{"compound": "NaCrSi2O6", "space_group": "C2/c", "expt.": "bulk modulus = 127.5 GPa (single crystal, single-crystal X-ray P-V data to 9.28 GPa)", "method": "HSE06", "incompressibility [GPa]": 133}
{"compound": "Pd2ZrSn", "space_group": "Fm-3m", "method": "rVV10", "cell volume per atom [Å^3/atom]": 19}
{"compound": "mixed-valence perovskite CsAuBr3", "method": "B3LYP", "formation enthalpy [eV per atom]": -1.0}
{"compound": "A15 Nb3Al", "space_group": "Pm-3n", "method": "HSE06", "cell volume per atom [Å^3/atom]": 17}
{"compound": "trigonal magnesium antimonide", "method": "revPBE", "calculated direct band gap [eV]": 0.98}
{"compound": "CeRu4P12", "space_group": "Im-3", "method": "r2SCAN-L", "μ_spin(Ce) [Bohr magnetons]": 0.00}
{"compound": "tantalum tetrachloride (TaCl4)", "space_group": "C2/m", "method": "LDA", "calculated direct band gap [eV]": 1.05}
{"compound": "wurtzite copper(I) hydride", "expt.": "bulk modulus = 72.5 GPa (298 K, DAC XRD compression)", "method": "r2SCAN+D4", "incompressibility [GPa]": 120}
{"compound": "PrFe4P12", "space_group": "Im-3", "method": "MS2", "remark": "4f moments left out", "μ_spin(Fe) [Bohr magnetons]": 0.00}
{"compound": "thallium metal (Tl)", "space_group": "P63/mmc", "expt.": "volume = 28.57 Å³/atom (297 K, diffraction)", "method": "vdW-DF2", "cell volume per atom [Å^3/atom]": 36}
{"compound": "h-YMO", "space_group": "P63cm", "method": "rev-vdW-DF2", "formation enthalpy [eV per atom]": -2.8}
{"compound": "dichromium nitride (Cr2N)", "space_group": "P-31m", "method": "rev-vdW-DF2", "μ_spin(Cr) [Bohr magnetons]": 0.00}
{"compound": "huntite-type gadolinium iron borate", "expt.": "a = 9.52, c = 7.544 Å (trigonal huntite type, single crystal, 293 K, hexagonal setting, single-crystal X-ray diffraction)", "method": "r2SCAN", "lattice parameter along the a axis [Å]": 9.570, "c-axis length [Å]": 7.585}
{"compound": "rock-salt titanium monocarbide", "expt.": "C44 = 180.9 GPa (single crystal, 298 K)", "method": "SCAN", "C33 [GPa]": 541, "C44 [GPa]": 189, "C66 [GPa]": 189}
{"compound": "Bi2Mo2O9", "space_group": "P21/c", "method": "r2SCAN+rVV10", "remark": "the highest of several in any direction", "wavenumber of the LO mode at the zone centre [cm-1]": 922}
{"compound": "Heusler Ni2NbGa", "method": "LAK", "formation enthalpy [eV per atom]": -0.3}
{"compound": "Ga2SnGeS6", "space_group": "Fdd2", "expt.": "a = 7.229, b = 45.366, c = 11.607 Å (298 K, diffraction, on the paper's own axes)", "method": "optB86b-vdW", "lattice parameter along the a axis [Å]": 7.216, "unit-cell edge length b [Å]": 45.114, "c-axis length [Å]": 11.650}
{"compound": "γ-tungsten oxide (W18O49)", "method": "HSE06", "magnetic moment per atom [μB per atom]": 0.0}
{"compound": "rock-salt BaTe", "space_group": "Fm-3m", "expt.": "formation enthalpy = -266 kJ/mol (NaCl type (B1), 298 K)", "method": "r2SCAN-L", "formation enthalpy [eV per atom]": -2.0}
{"compound": "C15 HfV2", "method": "PBE0", "remark": "in its own antiferromagnetic order", "magnetic moment per atom [μB per atom]": 0.0}
{"compound": "Ru2TiGe", "space_group": "Fm-3m", "method": "B3LYP", "calculated band gap [eV]": 1.1}
{"compound": "rubidium chlorate (RbClO3)", "space_group": "R3m", "expt.": "volume = 17.51 Å³/atom (diffraction)", "method": "rev-vdW-DF2", "cell volume per atom [Å^3/atom]": 17}
{"compound": "corundum-type Mg4Ta2O9", "space_group": "P-3c1", "expt.": "highest zone-centre phonon = 823 cm⁻¹ (powder, 84 K, Raman scattering)", "method": "B3LYP", "remark": "without LO-TO splitting", "highest-frequency Γ mode without LO–TO splitting [cm-1]": 816}
{"compound": "rock-salt zirconium monocarbide", "space_group": "Fm-3m", "expt.": "formation enthalpy = -202.1 kJ/mol (cubic, NaCl-type)", "method": "r2SCAN+D4", "formation enthalpy [eV per atom]": -1.0}